DFT results

B2 CoFe (Pm-3m); rVV10; orbital part of the moment on the most strongly magnetic element: 0.060 μ_B
LiCo2IO6 (R3); r2SCAN (remark: doubtful: two programs disagree under PBEsol); theoretical minimum direct energy gap: 1.142 eV
Cd2Zn5S7 (R3m); Stillinger-Weber (force field); mean atomic volume: 21 Å3/atom
MoAgPt (Cmmm); PET-OMat-S (machine-learned potential); E_form: 0.1 eV per atom
NiTi2Te4 (C2/m); PBEsol; E_form: -0.6 eV per atom
NbMoGa6 (P4/mmm); PBEsol+DMFT; maximum long-time d-shell magnetic moment in the paramagnetic phase: 0.556 μ_B; maximum equal-time d-shell moment: 1.808 μ_B; effective mass enhancement: 1.615
Ga2TeSe (Ima2); HSE06; theoretical minimum direct energy gap: 0.514 eV; vs experiment: GaTe0.5Se0.5 (alloy, monoclinic, C2/m): band gap 1.8 eV (nanostructure, photoluminescence)
BAl6P6Sb (R3m); PBEsol; mean atomic volume: 20 Å3/atom